crystal	space group	case	measured	functional	remark	result
MoP	P63/mmc	-1% biaxial strain in the (0001) plane	unstrained MoP (P-6m2): volume = 14.35 Å³/atom (diffraction)	r2SCAN	-	volume 14.3 Å³/atom
tetragonal titanium vanadium oxide TiVO₄	I-4m2, #119	on the lattice of TiNbO4	-	r2SCAN	-	net magnetic moment 0.17 μB/atom
orthorhombic Cs₃H₂F	Immm, #71	-	-	LDA	doubtful	mean electron effective mass 0.84 m_e
CoNb6	I4/mmm	+1.5% uniaxial strain along [001]	-	r2SCAN	-	volume 16.9 Å³/atom
BeHg3S2Se2	R3m	-	-	TPSSh	-	calculated smallest direct gap 0.355 eV
TiSnPt2S8	C2/m	-	-	r2SCAN	-	hole mass (harmonic mean over directions) 0.825 m_e
tetragonal Pb₂TiSiO₆	P4/mmm, #123	-	-	MACE-MPA-0 (machine-learned potential)	-	elastic constant C44 114.9 GPa; Poisson's ratio (Hill average) 0.275; longitudinal speed of sound in a polycrystal 6.054 km/s; transverse speed of sound in a polycrystal 3.375 km/s; elastic Debye temperature 493.2 K
orthorhombic Sc₃SiS₂	Immm, #71	+0.5% biaxial strain in the (001) plane	-	LDA	-	density of states within about 0.2 eV of the Fermi level 0.321 states/eV per atom